Task: estimate the r²SCAN result for SiY5 in C2/m.
Answer: cell volume per atom 31 Å^3/atom

In experiments on unstrained HfO2 (P21/c), the volume is 11.53 Å³/atom (diffraction).
Task: estimate the GGA-PBEsol result for monoclinic HfO2 in P21/c (+2% equibiaxial strain in (010)).
Answer: cell volume per atom 12 Å^3/atom

Task: estimate the SCAN0 result for AgAuCuPSe4 in I-4.
Answer: cell volume per atom 23 Å^3/atom

Q: What does LC-ωPBE+SOC give for HfTiN2S in I4mm?
A: The cell volume per atom is 18 Å^3/atom.

Q: What does PET-OMat-S+D3(BJ) (machine-learned potential) give for Al2As3Ga4Sb3 in P3m1?
A: The cell volume per atom is 26 Å^3/atom.

Q: What does r²SCAN give for LaMgSn in I4/mmm?
A: The cell volume per atom is 29 Å^3/atom.

Task: estimate the GGA-PBEsol result for Ba2PdRh in R3m (ε_[1-100] = +1.5%, uniaxial).
Answer: cell volume per atom 36 Å^3/atom

Q: What does DFT-LDA give for Ni2PdPt3Sb6 in R-3?
A: The cell volume per atom is 19 Å^3/atom.

Task: estimate the r2SCAN+rVV10 result for ordered Mg0.2Zn0.8S0.8Te0.2 in R3m.
Answer: cell volume per atom 22 Å^3/atom

As measured, In2S3 (R-3c) has a volume of 21.83 Å³/atom (diffraction).
Q: What does PET-MAD-S 1.6 (machine-learned potential) give for trigonal In2S3?
A: The cell volume per atom is 23 Å^3/atom.

Measurements on unstrained Br3CsPb (Pnma) find a volume of 39.66 Å³/atom (293 K, diffraction).
Task: estimate the GGA-PBEsol result for Br3CsPb in Cmcm (+1.2% equibiaxial strain in (010)).
Answer: cell volume per atom 37 Å^3/atom

Q: What does r²SCAN give for CIn2Ni6 in Fm-3m?
A: The cell volume per atom is 12 Å^3/atom.